Simulation summary

Compound, Symmetry, System, Theory, Remark, Result, expt.
TiO2, P42/nmc, -, GGA-PBEsol, -, electron band mass 0.70 m_e, "TiO2 (anatase, I41/amd): electron mass 1 m_e (single crystal)"
BiTeCl, -, sheet, PBE+D3, without LO-TO splitting, ω_max(Γ) 189 cm-1, -
NiPtGeSi, Pmn21, -, GGA-PBE, doubtful: it includes the strain energy of another functional's geometry, E_form -0.46 eV per atom, -
BaTi2HfO6, P4/mmm, at 4 GPa, r²SCAN, -, density of states N(E) averaged over approximately EF ± 0.2 eV 0.461 states/eV per atom, -
B6Fe12Sc, "R-3m, No. 166", -, GGA-PBE, -, maximum spin magnetic moment on a single atom 2.130 μB, -
Mo2W, "P-3m1, No. 164", +1.2% uniaxial strain along [0001], GGA-PBEsol, -, volume 15.5 Å^3/atom, -
GeHfN8Si4, "I-4, No. 82", -3% biaxial strain in the (001) plane, GFN1-xTB (tight binding), -, theoretical electronic band gap 2.20 eV, -
ordered Sn0.5Ge0.5, "Fm-3m, No. 225", -, DFT-LDA, -, volume 22.5 Å^3/atom, -
beta-indium(II) selenide, -, -4.5% biaxial strain in the (0001) plane, DFT-LDA, -, volume 26.3 Å^3/atom, -
As2GaY, "P3m1, No. 156", -, MACE-MPA-0 (machine-learned potential), -, stiffness matrix element C11 63.28 GPa; stiffness matrix element C12 29.28 GPa; stiffness matrix element C13 43.47 GPa; stiffness matrix element C33 104.8 GPa; stiffness matrix element C44 -1.28 GPa, -
TaNbMo2Al12, Pmmm, +3% biaxial strain in the (001) plane, r²SCAN, doubtful, ΔE vs. the undeformed cell 25.90 meV per atom, -
InLaO4Sr, "I4mm, No. 107", -, GGA-PBE, without LO-TO splitting, ω_max(Γ) 687 cm-1, -
Mo4SSe5Te2, Pm, -1.5% uniaxial strain along [010], PBE+D3(BJ), -, directionally averaged hole effective mass (harmonic mean) 1.271 m_e; ΔE vs. the undeformed cell 2.635 meV per atom; tension-positive uniaxial stress -2.671 GPa, -
ReSeTe, "P63mc, No. 186", -, PBE+D3(BJ), -, density of states N(E) averaged over approximately EF ± 0.2 eV 0.815 states/eV per atom; Hill shear modulus 30.93 GPa; VRH Young's modulus 75.81 GPa; stiffness matrix element C11 100.2 GPa; stiffness matrix element C12 10.88 GPa; stiffness matrix element C13 31.49 GPa, -
Ge2MgO7Sn, "C2, No. 5", -, MACE-MPA-0 (machine-learned potential), -, E_form -2.02 eV per atom, -
antimony selenide iodide (SbSeI), "Pnma, No. 62", +2.4% biaxial strain in the (100) plane, PBE+D3(BJ), -, theoretical minimum direct energy gap 1.292 eV, -
PbZn2N2, P-3m1, -, GGA-PBEsol, -, E_form 0.28 eV per atom, -
AlB2-type holmium diboride, -, +1% biaxial strain in the (0001) plane, GGA-PBE, -, lattice constant a 3.296 Å; cell parameter along the c axis 3.841 Å; ρ_calc 8.575 g/cm^3; mean distance to the closest neighbouring atom 2.170 Å; d_min(B–first shell) 1.903 Å; longest B–X distance (X = first-shell neighbor) 1.903 Å, "unstrained HoB2 (AlB2 type, P6/mmm): a = 3.273 Å, density 8.8 g/cm³ (calculated from lattice constants)"
MgBr2, R-3m, -, HSE06@PBE, -, theoretical minimum direct energy gap 5.578 eV, MgBr2 (P-3m1): band gap 8.2 eV
Mg2O6SiSn, "Cc, No. 9", on the lattice of Mg2GeSiO6, r²SCAN, -, theoretical minimum direct energy gap 3.105 eV, -
trigonal tellurium, "P3221, No. 154", -, PBEsol+D3, without LO-TO splitting, ω_max(Γ) 128 cm-1, "highest zone-centre phonon 141.1 cm⁻¹ (hexagonal (trigonal) tellurium, Raman)"
BrI2In3, "P-6m2, No. 187", -, MS2, -, volume 39.1 Å^3/atom, -
Hf2O8TiZr, "I-4, No. 82", +2.4% biaxial strain in the (100) plane, HSE, -, theoretical electronic band gap 5.09 eV, -
SnGeSTe, R3m, -1.2% biaxial strain in the (0001) plane, rev-vdW-DF2, without LO-TO splitting, ω_max(Γ) 203 cm-1, -
cubic antiperovskite OSnSr3, -, -, GGA-PBEsol, -, bulk modulus B 49 GPa, -
CsLu2RbSe4, "P1, No. 1", -, HSE06@PBE, -, theoretical electronic band gap 2.83 eV, -
hexagonal tungsten silicide, -, -, HSEsol, -, theoretical electronic band gap 0.45 eV, "WSi2 (hexagonal, P6222): band gap 0.4 eV (film, resistivity vs temperature)"
KLaHfO4, P4/nmm, -, GGA-PBEsol, doubtful, directionally averaged hole effective mass (harmonic mean) 6.230 m_e, -
γ-trisilicon tetranitride, -, -, GGA-PBE, -, theoretical minimum direct energy gap 3.455 eV, band gap 5.05 eV
C6Si5Sn, "R3, No. 146", +1.6% biaxial strain in the (0001) plane, GGA-PBEsol, -, lattice constant a 5.553 Å; cell parameter along the c axis 15.47 Å; ρ_calc 3.993 g/cm^3; mean distance to the closest neighbouring atom 1.921 Å; d_min(Sn–first shell) 2.118 Å; longest Sn–X distance (X = first-shell neighbor) 2.140 Å, -
ordered AlP0.25Sb0.75, "P-4m2, No. 115", -, SevenNet-0+D3(BJ) (machine-learned potential), without LO-TO splitting, ω_max(Γ) 362 cm-1, -
In3O6Sc, "R3, No. 146", -, DFT-LDA, -, electron band mass 0.25 m_e, -